Suzuki-type Li6VCl8: theory against experiment

### Lattice constant a
| source | value | notes |
|---|---|---|
| r2SCAN | 10.21 Å | calculated |
| expt. | 10.294 Å | powder, X-ray diffraction |

### Density
| source | value | notes |
|---|---|---|
| r2SCAN | 2.32 g/cm³ | calculated |
| r²SCAN+U | 2.31 g/cm³ | calculated |
| PBE | 2.27 g/cm³ | calculated |
| expt. | 2.28 g/cm³ | powder |

### Volume
| source | value | notes |
|---|---|---|
| r2SCAN | 17.74 Å³/atom | calculated |
| LDA | 16.3 Å³/atom | calculated |
| PET-OMat-S (machine-learned potential) | 18.32 Å³/atom | calculated |
| PBE | 18.36 Å³/atom | calculated |
| r²SCAN+U | 18 Å³/atom | calculated |
| expt. | 18.18 Å³/atom | diffraction |